crystal	space group	case	theory	result	observed
Ba₃W₂O₉ (11-26) surface	R-3c	-	r²SCAN	surface energy 0.60 J m-2	-
ZrTaC₂	R-3m	-	r²SCAN	shear elastic modulus 209 GPa; Young's modulus 503 GPa	-
Dy₂Pt₂O₇	Imma	-	r²SCAN	crystal density 10.45 g/cc; formation energy with respect to competing phases 72 meV/atom	-
PbPoO₃	P2₁/c	-	r²SCAN	E_form -1.11 eV atom⁻¹	-
MgGeV2O8	P-4	(112) surface	r²SCAN	surface energy 0.82 J m-2	-
PbSbTeSeI (10-11) surface	R-3m	-	r²SCAN+rVV10	surface energy 0.34 J m-2	-
NiSiF6	R-3	-	r²SCAN+U+rVV10	calculated energy gap 5.29 eV	-
Li₂TeO₄	Pbcn	-	r²SCAN+rVV10	incompressibility 90 GPa	-
Al₄SiO₈	C2/m	-	r²SCAN	crystal density 3.55 g/cc; formation energy with respect to competing phases 61 meV/atom; cohesion energy 6.40 eV atom⁻¹	Al4SiO8 (2:1 mullite, Pbam): density 3.125 g/cm³ (298 K, X-ray diffraction)
Cs₂KCu₄₄Ag₆	P-3m1	-	GGA-PBEsol	net spin moment 0.00 μB per atom	-
WCo7	P-6m2	-	r²SCAN	cell volume per atom 11.1 Å³/atom	-
MoSb₂O₈	P2₁	-	r²SCAN	crystal density 5.99 g/cc; formation energy with respect to competing phases 24 meV/atom; cohesion energy 4.67 eV atom⁻¹	-
MgGeO₃	C2/m	-	HSE06	calculated energy gap 4.81 eV	MgGeO3 (Pbca): optical gap 5.68 eV (polycrystal, 295 K, diffuse reflectance)
Pt₂NiGa	P4/mmm	-	r²SCAN	crystal density 15.66 g/cc; formation energy with respect to competing phases -25 meV/atom; cohesion energy 5.18 eV atom⁻¹; electronic density of states at the Fermi level N(EF) 0.43 per eV per atom	-
HfTi₂O₆	Fddd	-	r²SCAN+rVV10	cell volume per atom 12.2 Å³/atom	-
YCl₂	P6₃/mmc	-	r²SCAN+D4	sliding energy barrier 0.76 meV Å⁻²; interlayer sliding barrier (at the harder gap if there are two) 0.76 meV Å⁻²	-